HSE06 predicts that KEuO2 [R-3m] has a volume of 17 Å³/atom.
r2SCAN gives AgSe2 [Pnnm] a volume of 24 Å³/atom.
r2SCAN predicts that Cm2Mn2Ga [Immm] has a volume of 22 Å³/atom.
r2SCAN predicts that Ti4Be3Si3 [Amm2] has a volume of 13 Å³/atom.
r2SCAN+U gives FeMoTeO6 [P21212] a volume of 13 Å³/atom.
r2SCAN predicts that NaTlS2 [I4/mcm] has a volume of 23 Å³/atom.
r2SCAN gives Os3Pt [P63/mmc] a volume of 14 Å³/atom.
r2SCAN+rVV10 gives P [R-3m] a volume of 16 Å³/atom. In the lab, P (Cmce) shows a volume of 19.03 Å³/atom (293 K, diffraction).
r2SCAN predicts that Ba3SiO3 [I-42m] has a volume of 22 Å³/atom.
r2SCAN+rVV10 gives CsCuZnSe2 [Cccm] a volume of 24 Å³/atom.
r2SCAN gives Ba3PbBr8 [I4/mmm] a volume of 37 Å³/atom.
r2SCAN gives HoPt2Si2 [I4/mmm] a volume of 17 Å³/atom.
r2SCAN gives TlF3 [Pnma] a volume of 13 Å³/atom. As measured, it has a volume of 12.25 Å³/atom (diffraction).
r2SCAN gives YPdSi [Pnma] a volume of 19 Å³/atom.
HSEsol gives K2CuAuCl6 [I4/m] a volume of 25 Å³/atom.
r2SCAN+rVV10 gives YAgS2 [I41md] a volume of 22 Å³/atom.
r2SCAN gives RbVO3 [P21/m] (no spin) a volume of 19 Å³/atom. Experimentally, RbVO3 (Pbcm) has a volume of 17.18 Å³/atom (diffraction).
r2SCAN predicts that CsRbK2O2 [Pmn21] has a volume of 23 Å³/atom.
r2SCAN gives LiNiSn [P63/mmc] a volume of 15 Å³/atom.
PBE gives Ta5Cu3Si4 [Cm] a volume of 15 Å³/atom.
r2SCAN gives Cs4Ni3In5 [P-3m1] (non-spin-polarized) a volume of 47 Å³/atom.
r2SCAN+U gives CdFeF4 [I41] a volume of 12 Å³/atom.
HSE06 predicts that BaAg2PbS3 [P2/m] has a volume of 25 Å³/atom.
r2SCAN+U gives Sr4Fe3ZrO12 [R-3] a volume of 12 Å³/atom.
PBE predicts that SiC [R-3m] has a volume of 11 Å³/atom. In the lab, SiC (R3m) shows a volume of 10.33 Å³/atom (diffraction).
r2SCAN predicts that perovskite RbMnF3 [Pm-3m] has a volume of 15 Å³/atom.
r2SCAN gives LaPd2As2 [P4/nmm] a volume of 20 Å³/atom.
r2SCAN predicts that ScFe4P12 [Im-3] has a volume of 14 Å³/atom.
PBE predicts that EuIr2Si2 [I4/mmm] has a volume of 17 Å³/atom. In the lab, it shows a volume of 16.78 Å³/atom (diffraction).
PBE predicts that Mn4Fe7Ge4 [P-43m] has a volume of 12 Å³/atom.
r2SCAN+U predicts that KFeO2 [I-4] has a volume of 15 Å³/atom. Experimentally, KFeO2 (Pbca) has a volume of 15.55 Å³/atom (diffraction).
r2SCAN gives YbNi4As2 [P42/mnm] a volume of 14 Å³/atom.